First-principles data

## Zn2P2SeS5 (P-1)
HSE06+D3 results
computed minimum direct band gap: 3.33 eV
ρ: 3.69 g cm⁻³
E_hull (compound itself excluded from the hull): 3 meV atom⁻¹

## ordered Ge0.1Si0.9C (Cm)
DFT (r2SCAN) results
volume: 10.5 Å^3/atom

## SrNd4S5F4 (P4/nmm)
DFT (r2SCAN) results
area-weighted mean surface energy from the Wulff construction: 0.55 J m-2
Wulff area ratio A_{hkl}/A_total for the dominant form: 52 %
flatness of the Wulff construction: 2.32
crystal elongation from the Wulff construction: 1
particle sphericity from the Wulff construction: 0.79
formation energy E_f of 5 nm NPs: -3.092 eV per atom

## Pd4Pb (I4/m), (121) facet
RPBE results
Ead of O using RPBE: 1.72 eV
DFT-RPBE OH adsorption energy: 0.84 eV
RPBE adsorption energy difference ΔE_O − ΔE_OH: 0.87 eV

## TiGeAs (P4/nmm), (111) facet
DFT (r2SCAN) results
surface energy σ: 1.07 J m-2

## NaW2P3 (P63/mmc), (0001) facet, different surface termination
DFT-PBE results
surface energy σ: 1.09 J m-2

## Ga17In19N36:Sr (5 nm thick)
VASP (PBE+U) results
energy of the defect level above the VB edge: 0.7611 eV
electron capture barrier: 0.0756 eV
common logarithm of the Shockley–Read–Hall recombination lifetime: -9.19 s

## S in strained Al36Ga12N48 (ε = −2%)
HSE (32% exact exchange) results
energy of formation from the unstrained binaries: 50 meV per cation

## Na2Ti3O7 (sodium trititanate) (P21/m)
DFT (r2SCAN) results
formation energy from the elements: -3.02 eV per atom
expt.: formation enthalpy = -3481.9 kJ/mol (monoclinic, 298 K)

## Zn2TaN3 (P-3m1)
HSE06+D3 results
computed minimum direct band gap: 1.38 eV
ρ: 8.63 g cm⁻³
E_hull (compound itself excluded from the hull): 78 meV atom⁻¹

## Li2ZnCl4 (dilithium tetrachlorozincate) (Cmmm)
DD-RSH-CAM with spin-orbit coupling results
computed energy by which the lowest direct gap exceeds the band gap with the DD-RSH-CAM functional: 0.06 eV

## Pd/Pt(111) at +2% strain, 200 °C
VASP (RPBE) results
lowest energy of exchange with the subsurface layer: -0.04 eV
adsorption energy per adsorbed CO: -1.55 eV
metal–CO stretching frequency for on-top CO: 450 cm-1
wavenumber of the C–O stretching vibration of CO adsorbed atop: 2062 cm-1

## RbPbBr3 (rubidium lead tribromide) (R-3)
hybrid DFT (HSE06) results
computed band-gap energy: 4.20 eV

## LaRhGe (P21/c)
DFT (r2SCAN) results
ρ: 7.95 g cm⁻³
E_hull (compound itself excluded from the hull): -1 meV atom⁻¹
E_coh: 5.40 eV per atom
electronic DOS g(EF): 0.27 per eV per atom

## Ca4Bi2Se (Pbam)
r2SCAN+rVV10 results
computed band-gap energy: 0.80 eV

## ReNiP (P-62m), (11-21) facet
RPBE results
Ead of N using RPBE: -0.73 eV
Ead of O using RPBE: -0.30 eV
DFT-RPBE ΔΔE_ads(N − O): -0.43 eV

## BaI2 (barium iodide) (Fm-3m)
DFT (r2SCAN) results
EST (hole): 0.43 eV
self-trapped hole level depth: 1.88 eV

## NaLuO2 (C2/c)
DFT (r2SCAN) results
volume: 12.9 Å^3/atom

## Ga34In2N36 doped with arsenic
HSE06 configuration-coordinate curves (equal parabolas), with PBE+U band edges corrected to HSE06 results
classical barrier for hole capture: 0.0453 eV

## ordered Cs0.5Li1.5Pt3 (P-62m)
DFT (r2SCAN) results
volume: 19.6 Å^3/atom

## Ra3CoScO6 (I4mm)
DFT (r2SCAN) results
formation energy from the elements: -2.61 eV per atom

## Ni2InGa2 (P-3m1)
DFT (r2SCAN) results
modulus of elasticity in shear: 66 GPa
Young's modulus E: 170 GPa

## Tc4NiC2 (C2/m)
DFT (r2SCAN) results
ρ: 9.89 g cm⁻³
E_hull (compound itself excluded from the hull): 139 meV atom⁻¹
E_coh: 6.36 eV per atom
electronic DOS g(EF): 0.58 per eV per atom

## NaVN2 (P41212)
DFT (r2SCAN) results
ρ: 3.10 g cm⁻³
E_hull (compound itself excluded from the hull): -58 meV atom⁻¹
E_coh: 4.74 eV per atom

## NaTaTe2 (Cm)
hybrid DFT (HSE06) results
computed band-gap energy: 0.89 eV

## CoIrP (P4/nmm), (001) facet
RPBE results
Ead of O using RPBE: 0.25 eV

## K6CuBiO2 (Cmmm)
r2SCAN+rVV10 results
magnetic moment per atom: 0.00 μB/atom

## α-NaFeO2-type KBiSe2
r2SCAN+rVV10 results
computed band-gap energy: 1.47 eV
expt.: band gap = 1.09 eV (powder, diffuse reflectance)

## geikielite (magnesium metatitanate) (R-3), (10-14) facet
DFT (r2SCAN) results
surface energy σ: 1.16 J m-2

## Ac2BrF5 (P-3)
DFT (r2SCAN) results
magnetic moment per atom: 0.00 μB/atom

## Pb7PtI16 (C2/m)
rev-vdW-DF2 results
computed band-gap energy: 0.77 eV

## ThTeSe4 (Cmc21)
optB86b-vdW results
magnetic moment per atom: 0.00 μB/atom